Computed values

tetragonal Pd2LaSb2 in P4/nmm, tetragonal by GGA-PBE => energy of formation -0.86 eV per atom
Cd4P6ICl in C2 by DFT-LDA => calculated band gap 1.03 eV
tetragonal TiPb2O4 in I4/mmm, tetragonal by HSEsol => calculated band gap 2.35 eV
monoclinic SnHgZn2 in Cm, monoclinic by MACE-MPA-0 (machine-learned potential) => shear modulus (Hill average) 4.57 GPa, Young's modulus (Hill average) 13.25 GPa, Poisson's ratio (Hill average) 0.449, longitudinal speed of sound in a polycrystal 2.402 km/s, transverse speed of sound in a polycrystal 0.728 km/s, elastic Debye temperature 88.59 K
B2 ZnNi, ε = -3.6% along [001], all other strain components zero by GGA-PBEsol (remark: doubtful) => energy relative to the unstrained cell 9.070 meV/atom
orthorhombic GaAgSeTe in I2_12_12_1, orthorhombic by PBEsol+D3 => energy of formation -0.26 eV per atom
tetragonal SnHfSr2O6 in P4/m, tetragonal by DFT-LDA => calculated band gap 3.11 eV
cubic strontium titanium trioxide in Pm-3m, cubic by vdW-DF => volume 12.6 Å³ per atom [measured: volume = 11.91 Å³/atom (diffraction)]
cubic HgPt3 in Pm-3m, cubic, +1.6% equibiaxial strain in (111) by GGA-PBEsol (remark: without LO-TO splitting) => top optical phonon 176 cm⁻¹
GaAlP2 in P3m1, -0.75% uniaxial strain along [11-20] by optB88-vdW => hole mass (harmonic mean over directions) 0.306 m_e
tetragonal AlSc2YN4 in I4/mmm, tetragonal by PET-OMat-S (machine-learned potential) => shear modulus (Hill average) 130.6 GPa, Young's modulus (Hill average) 317.3 GPa, elastic constant C11 319.0 GPa, elastic constant C12 86.38 GPa, elastic constant C13 118.7 GPa, elastic constant C33 399.8 GPa
tetragonal ZnGeTe2 in P4/mmm, tetragonal by PW91 => density of states within about 0.2 eV of the Fermi level 0.242 states/eV per atom, mean Fermi velocity 5.952 10⁵ m/s
LaCrTeO6 in P-31c by PBE+U => net moment 0.33 μB per atom
monoclinic Sr2SeSO2 in Cc, monoclinic, +2% equibiaxial strain in (001) by GGA-PBEsol => energy relative to the unstrained cell 4.901 meV/atom, mean in-plane stress, positive in tension 1.893 GPa
tetragonal CdSnO2 in P4mm, tetragonal by r²SCAN => hole mass (harmonic mean over directions) 0.786 m_e
Cd5ZnSSe5 in Pm by GGA-PBE => lattice constant a 7.448 Å, lattice constant b 4.281 Å, lattice constant c 10.55 Å, density 5.203 g/cm³, mean distance to the nearest neighbour 2.594 Å, β of the conventional cell 90.02 °